Bi1 Ca1 Mg2 P1 (space group P3m1, #156), +1.2% equibiaxial strain in (11-20) by DFT (PBEsol) -> hole mass (harmonic mean over directions) 0.190 m_e, energy relative to the unstrained cell 1.853 meV/atom, mean in-plane stress, positive in tension 0.999 GPa
CsCl-type LaTe by DFT-LDA -> formation energy -1.5 eV/atom [measured: LaTe (Fm-3m): formation enthalpy -279.2 kJ/mol (298 K, Knudsen effusion mass spectrometry)]
ordered Ta1.5Nb0.5O5 (space group Pm, #6), -3.6% equibiaxial strain in (001) by DFT (PBE) -> hole mass (harmonic mean over directions) 1.782 m_e
TiCrC2 (space group P4/mmm) by PET-OMat-S (machine-learned potential) -> elastic constant C44 135.2 GPa, Poisson's ratio (Hill average) 0.219, longitudinal speed of sound in a polycrystal 8.739 km/s, transverse speed of sound in a polycrystal 5.240 km/s, elastic Debye temperature 818.2 K
half-Heusler CoMnSb (space group F-43m) by DFT-LDA -> calculated band gap 0.0 eV
Mn1 Na3 P2 (space group Ibam, #72) by DFT (PBE) -> largest spin moment on one atom 2.670 μB
ordered PbZr0.5Ti0.5O3 (space group P4mm, #99), uniaxial [100] strain of -0.75% by DFT (PBEsol) -> volume 13 Å³/atom
dolomite-type MgB2SnO6 by LAK -> volume 10 Å³/atom [measured: volume 9.55 Å³/atom (diffraction)]
ordered Ba0.5Ca0.5TiO3 (space group Pmm2, #25) by r2SCAN meta-GGA (remark: doubtful: it includes the strain energy of another functional's geometry) -> formation energy -3.4 eV/atom
Si4 Ti2 V1 W1 (space group Pmm2, #25) by SevenNet-l3i5 (machine-learned potential) (remark: doubtful: it relaxed to a cell whose proportions differ from the given one's by over 8%) -> volume 14 Å³/atom
As2 Mn1 Ni1 S6 (space group C2, #5), in the unit cell of MnNiP2S6 by DFT-LDA -> calculated band gap 0.0 eV
Lu2GaBiO6 (space group P-6m2) by MACE-MPA-0+D3(BJ) (machine-learned potential) -> shear modulus (Hill average) 46.16 GPa, Young's modulus (Hill average) 126.0 GPa, elastic constant C11 234.9 GPa, elastic constant C12 156.4 GPa, elastic constant C13 114.4 GPa, elastic constant C33 185.0 GPa